{"formula": "CaRu2PAs", "sg": "I4mm", "case": "on the lattice of CaFe2PAs", "xc": "DFT (PBEsol)", "average nearest-neighbor distance ⟨d_NN⟩ [Å]": 2.414, "average distance from the Ru site to its 4 nearest neighbors [Å]": 2.306}
{"formula": "zinc-blende cuprous chloride", "sg": "F-43m, cubic", "case": "+1.5% biaxial strain parallel to (110), zero out-of-plane strain", "xc": "CHGNet 0.3.0+D3(BJ) (machine-learned potential)", "lowest q = 0 optical phonon frequency ν_opt (minus sign if imaginary) [cm-1]": 93.45}
{"formula": "hexagonal GST-147", "sg": "P-3m1, trigonal", "xc": "DFT (LDA)", "remark": "without LO-TO splitting", "highest phonon wavenumber at q = 0 (without LO–TO splitting) [cm-1]": 172}
{"formula": "F8SbV", "sg": "C2/m, monoclinic", "xc": "PBE+D3(BJ)", "volume [A^3/atom]": 14}
{"formula": "layered perovskite distrontium ruthenate", "case": "(001)-plane biaxial strain: -2.4%", "xc": "DFT (PBE)", "unit cell dimension a [Å]": 3.789, "c [Å]": 13.11, "volumetric mass density [g cm⁻³]": 6.005, "average nearest-neighbor distance ⟨d_NN⟩ [Å]": 2.128, "shortest center-to-vertex distance in the Ru coordination polyhedron [Å]": 1.894, "maximum distance from Ru to its first-shell neighbors [Å]": 2.123, "experiment": "unstrained Sr2RuO4 (K2NiF4 type, I4/mmm): density = 5.911 g/cm³; unstrained Sr2RuO4 (body-centred tetragonal K2NiF4 type, I4/mmm): a = 3.87, c = 12.743 Å (powder, 300 K, x-ray diffraction)"}
{"formula": "δ-titanium mononitride", "case": "-3% uniaxial strain parallel to [001]", "xc": "DFT (PBEsol)", "volume [A^3/atom]": 9, "experiment": "unstrained TiN (Fm-3m): volume = 9.49 Å³/atom (diffraction)"}
{"formula": "CoPdSi4", "sg": "R-3m, rhombohedral", "case": "under 1.5 GPa pressure", "xc": "DFT (LDA)", "electronic density of states near the Fermi level (within about 0.2 eV) [states/eV per atom]": 0.178}
{"formula": "ZrTiN2", "sg": "P4/mmm", "case": "-1% uniaxial strain along [001]", "xc": "MACE-MPA-0 (machine-learned potential)", "E(ε) − E(0) [meV/atom]": 1.493, "σ (uniaxial, tension positive) [GPa]": -4.373}
{"formula": "InSe", "case": "sheet, +4% uniaxial strain along a shortest lattice vector", "xc": "CHGNet 0.3.0 (machine-learned potential)", "E(ε) − E(0) [meV/atom]": 2.647, "σ_2D (uniaxial, tensile positive) [N/m]": 0.376}
{"formula": "lutetium nickel borocarbide", "sg": "I4/mmm, tetragonal", "case": "(110)-plane biaxial strain: +0.5%", "xc": "DFT (PBE)", "volume [A^3/atom]": 11}
{"formula": "ordered Cd0.5Zn0.5O", "sg": "P3m1, trigonal", "xc": "hybrid DFT (HSE06)", "theoretical band gap [eV]": 1.5}
{"formula": "CdS4SeZn4", "sg": "R3m, rhombohedral", "case": "(0001)-plane biaxial strain: -0.75%", "xc": "DFT (PBE)", "m_e* [m₀]": 0.15}
{"formula": "ordered Li3Cd0.5Zn0.5", "sg": "R-3m, rhombohedral", "case": "(0001)-plane biaxial strain: -3.6%", "xc": "DFT (PBEsol)", "strain perpendicular to the (0001) plane [%]": 2.166}
{"formula": "ordered Hf0.5Ti0.5Si", "sg": "Pmn21, orthorhombic", "case": "+2% strain along [100], no Poisson relaxation", "xc": "WC", "electronic density of states near the Fermi level (within about 0.2 eV) [states/eV per atom]": 0.268}
{"formula": "KO2Sc", "sg": "R-3m, rhombohedral", "case": "+1.5% uniaxial strain parallel to [1-100]", "xc": "DFT (PBEsol)", "remark": "without LO-TO splitting", "highest phonon wavenumber at q = 0 (without LO–TO splitting) [cm-1]": 515}
{"formula": "Sn2Si3", "sg": "Cm", "case": "+2% biaxial strain in the (001) plane, other dimensions held", "xc": "DFT (PBE)", "electronic density of states near the Fermi level (within about 0.2 eV) [states/eV per atom]": 0.050, "E(ε) − E(0) [meV/atom]": 8.890, "average in-plane normal stress (+ tensile, − compressive) [GPa]": 2.567}
{"formula": "cesium strontium iodide", "sg": "Pm-3m, cubic", "xc": "PBE+D3", "m_e* [m₀]": 0.34}
{"formula": "Al2As2GaP", "sg": "P3m1, trigonal", "case": "(0001)-plane biaxial strain: -1%", "xc": "DFT (PBEsol)", "lowest q = 0 optical phonon frequency ν_opt (minus sign if imaginary) [cm-1]": 60.19, "mean clamped-ion dielectric constant": 10.13, "orientationally averaged refractive index in the long-wavelength limit": 3.184}
{"formula": "yavapaiite-type BaMoO8P2", "case": "+2% biaxial strain parallel to (001), zero out-of-plane strain", "xc": "DFT (PBEsol)", "average nearest-neighbor distance ⟨d_NN⟩ [Å]": 1.687, "shortest center-to-vertex distance in the P coordination polyhedron [Å]": 1.521, "maximum distance from P to its first-shell neighbors [Å]": 1.568}
{"formula": "BaCaO6Ti2", "sg": "I-42m, tetragonal", "case": "constrained to the SrCaTi2O6 lattice", "xc": "hybrid DFT (HSE06)", "theoretical direct band gap [eV]": 3.696}
{"formula": "O6PbSrTi2", "sg": "P4mm, tetragonal", "case": "+1.5% uniaxial strain parallel to [110]", "xc": "PET-OMat-S (machine-learned potential)", "E(ε) − E(0) [meV/atom]": 1.599, "σ (uniaxial, tension positive) [GPa]": 2.897}
{"formula": "HfN2Nb", "sg": "C2/m, monoclinic", "case": "constrained to the HfZrN2 lattice", "xc": "DFT (PBEsol)", "electronic density of states near the Fermi level (within about 0.2 eV) [states/eV per atom]": 0.246}
{"formula": "tin(IV) sulfide", "sg": "Fd-3m, cubic", "case": "+2% uniaxial strain parallel to [110]", "xc": "revTPSS", "volume [A^3/atom]": 24}
{"formula": "ordered W0.5Mo0.5S2", "sg": "Pm, monoclinic", "xc": "optB88-vdW", "volume [A^3/atom]": 19}